Computed values

Al8N5P3 [P3m1]
functional: PET-OMat-S (machine-learned potential)
energy of formation: -0.87 eV per atom

ZrNBr [Pmmn]
functional: r2SCAN+D3(BJ)
remark: doubtful
mean electron mass: 0.50 electron masses

ScAuO2 [P63/mmc], +1.5% biaxial strain parallel to (0001)
functional: HSE
remark: doubtful: the step to a band edge, which was taken from another method's bands, may not hold here
calculated band gap: 3.25 eV

MgSiN2 [R-3m]
functional: PBE+D4
volume: 8.5 Å³ per atom

VCrS4 [P2/m], -4.5% biaxial strain parallel to (001)
functional: optB88-vdW
net moment: 0.00 μB per atom

MgNaHBr2 [P2/m]
functional: PBE+D3(BJ)
calculated band gap: 3.76 eV

BiMnNa [P4/nmm], +0.75% biaxial strain parallel to (110)
functional: vdW-DF-cx
largest spin moment on one atom: 4.172 μB
experiment: unstrained BiMnNa (P4/nmm): ordered moment 4.5 μB (for Mn, give or take 0.1, at 16 K, by neutron diffraction)

CdO [P42/mnm]
functional: GGA-PBEsol
volume: 17.0 Å³ per atom
experiment: CdO (Fm-3m): volume 12.95 Å³/atom (diffraction)

Y3Sc4N7 [R3m]
functional: PET-MAD-S 1.6 (machine-learned potential)
volume: 12.7 Å³ per atom

Zn5S3Se2 [R3m], at 3 GPa
functional: PBEsol+D3(BJ)
volume: 19.2 Å³ per atom

Ti2ZrSr3O9 [P-3m1], +0.75% biaxial strain parallel to (11-20)
functional: GGA-PBEsol
strain normal to the (11-20) plane: -0.523 %

MgPbSe2 [P3m1]
functional: RPBE
volume: 35.1 Å³ per atom

VTaN2 [P-6m2], -2% biaxial strain parallel to (0001)
functional: r²SCAN
volume: 9.4 Å³ per atom

SnMgO2 [R-3m]
functional: WC
volume: 12.8 Å³ per atom

TaSiCSn [P3m1], at 5 gigapascals
functional: GGA-PBEsol
density of states within about 0.4 eV of the Fermi level: 0.689 states/eV per atom

W4S7Se [P3m1], at 1 gigapascals
functional: GFN1-xTB (tight binding)
volume: 17.0 Å³ per atom

AlBiLa2O6 [R-3]
functional: SevenNet-l3i5 (machine-learned potential)
shear modulus (Hill average): 41.61 GPa
Young's modulus (Hill average): 111.0 GPa
elastic constant C11: 222.4 GPa
elastic constant C12: 110.3 GPa
elastic constant C13: 51.26 GPa
elastic constant C33: 163.3 GPa

ZnCd5O6 [Cm]
functional: GGA-PBEsol
density: 6.907 g/cm³
mean distance to the nearest neighbour: 2.159 Å
lattice constant a: 11.45 Å
lattice constant b: 3.764 Å
lattice constant c: 8.072 Å
β of the conventional cell: 90.43 °

Co3Ti3B [Fd-3m]
functional: GGA-PBE
volume: 12.7 Å³ per atom

B2NP [P-3m1]
functional: GGA-PBEsol
density of states within about 0.2 eV of the Fermi level: 0.285 states/eV per atom
mean Fermi velocity: 9.759 10⁵ m/s

BaO2 [Pnma]
functional: GGA-PBE
remark: doubtful: this method may have relaxed the cell to another structure than the given one
volume: 18.1 Å³ per atom
experiment: BaO2 (I4/mmm): volume 16.52 Å³/atom (diffraction)

TiAgK2F6 [Fm-3m]
functional: SevenNet-l3i5 (machine-learned potential)
volume: 17.1 Å³ per atom

OsAl2 [Immm]
functional: WC
net moment: 0.00 μB per atom

WTi [Cmmm], (001) biaxial strain, ε_∥ = -3%, ε_⊥ = 0
functional: GGA-PBEsol
density of states within about 0.2 eV of the Fermi level: 1.321 states/eV per atom
mean Fermi velocity: 4.312 10⁵ m/s
energy relative to the unstrained cell: 45.14 meV/atom
mean in-plane stress, positive in tension: -16.59 GPa

Zn2MgO3 [R3], at 5 gigapascals
functional: revTPSS
hole mass (harmonic mean over directions): 0.694 m_e

AlGaSb2 [R3m]
functional: GGA-PBE
elastic Debye temperature: 264.0 K

NiCoPt2Si4 [Pm], at the lattice parameters of Pt2PdNiSi4
functional: GGA-PBE
density of states at the Fermi level: 0.321 states/eV per atom

BiSb5Te9, sheet, +2% uniaxial strain in its plane, at right angles to a shortest lattice vector, other dimensions held
functional: PET-OMat-S+D3(BJ) (machine-learned potential)
energy relative to the unstrained cell: 2.087 meV/atom
uniaxial stress, positive in tension: 1.011 N/m

rock-salt ScAs [Fm-3m]
functional: r²SCAN
density of states within about 0.2 eV of the Fermi level: 0.107 states/eV per atom
shear modulus (Hill average): 61.09 GPa
Young's modulus (Hill average): 150.1 GPa
elastic constant C11: 204.5 GPa
elastic constant C12: 36.01 GPa
elastic constant C44: 49.17 GPa

BeGeCTe [I212121], -1.5% biaxial strain parallel to (010)
functional: PET-MAD-S 1.6 (machine-learned potential)
volume: 16.5 Å³ per atom

Fe3Rh [R-3m]
functional: LDA
energy of formation: 0.12 eV per atom

Si2GeO6 [C222]
functional: WC
calculated smallest direct gap: 4.932 eV